Simulation summary

PBE+D3(BJ) gives wurtzite indium antimonide a volume of 34.8 Å³ per atom. When InSb (F-43m) is measured, the volume is 34.12 Å³/atom (diffraction).
PBE predicts that alpha-silicon nitride [P31c, No. 159] (-0.8% equibiaxial strain in (10-10)) has a volume of 10.6 Å³ per atom. In the lab, unstrained Si3N4 (P31c) shows a volume of 10.49 Å³/atom (diffraction).
rev-vdW-DF2 predicts that hexagonal GST [P-3m1, No. 164] has a volume of 30.1 Å³ per atom.
SevenNet-l3i5 (machine-learned potential) gives Pb<sub>2</sub>SnZrO<sub>6</sub> [P4/mmm, No. 123] a volume of 14.5 Å³ per atom.
r2SCAN predicts that yttrium niobate [P-4m2, No. 115] (under 5 GPa) has a volume of 11.2 Å³ per atom. Measurements on YNbO4 (C2/c) at ambient pressure find a volume of 12.36 Å³/atom (diffraction).
LDA predicts that CdO [Fm-3m] (at 4 GPa) has a volume of 12.1 Å³ per atom. When CdO (Fm-3m) at ambient pressure is measured, the volume is 12.95 Å³/atom (diffraction).
MACE-MPA-0 (machine-learned potential) predicts that Nb4CN3 [Imm2] (+1.2% uniaxial strain along [010]) has a volume of 11.2 Å³ per atom.
LDA predicts that ZrSiO4 [P-4m2] has a volume of 9.7 Å³ per atom. As measured, ZrSiO4 (I41/amd) has a volume of 10.91 Å³/atom (diffraction).